First-principles data

formula  space group  case  functional  theoretical smallest direct band-gap energy E_g,dir [eV]  observed
AsCuPbS₃  Pmn2₁, #31  -  PBE0  2.45  band gap = 1.33 eV (295 K)
Cu₃LiS₄Ti  P4̄3m, #215  -  LAK  2.12  -
monoclinic WO3  P21/c  on the r2SCAN structure  QSGW  4.12  smallest direct gap = 3.5 eV (direct optical gap, photoelectrochemical)
alpha-IrLi₂O₃  -  -  HSE06+D3  1.23  band gap = 0.34 eV (optical conductivity onset)
tetragonal MoO₄Sr  -  -  HSE06+D3  5.40  -
GeNa₂S₄Sr  R3c, #161  at the r²SCAN equilibrium geometry  CAM-B3LYP  6.64  optical gap = 3.8 eV (at an unstated temperature, from the absorption edge)
chalcostibite CuS₂Sb  -  -  DFT (r2SCAN)  0.98  smallest direct gap = 1.41 eV (orthorhombic chalcostibite, powder, UV-VIS-NIR diffuse reflectance)
β-B₂HfO₅  -  -  BLYP  4.49  -